Simulation summary

HSE06 predicts that triclinic LiCu5Mg3Zn4Al4Se16 (No. 1) has a theoretical electronic band gap of 2.14 eV.

r2SCAN gives ZnRuN2 (I-42d) a theoretical electronic band gap of 0.00 eV.

HSE06 gives La2Mo3O12 (C2/c) a theoretical electronic band gap of 5.09 eV. Experiment gives La2Mo3O12 (C2/c) a band gap of 3.6 eV (crystalline La2Mo3O12 with isolated MoO4 tetrahedra, powder, diffuse reflectance).

HSE06 predicts that Zr2O3Se (P4/nmm) has a theoretical electronic band gap of 2.62 eV.

HSE06 predicts that trigonal Ca2C3H3IBr3 (No. 147) has a theoretical electronic band gap of 2.92 eV.

HSEsol predicts that triclinic Al3TeSeS (No. 2) has a theoretical electronic band gap of 2.00 eV.

r2SCAN gives PrOsSi (P4/nmm) (remark: 4f levels left out) a theoretical electronic band gap of 0.00 eV.

HSE06+D3 gives orthorhombic In3GaN4 (No. 31) a theoretical electronic band gap of 1.27 eV.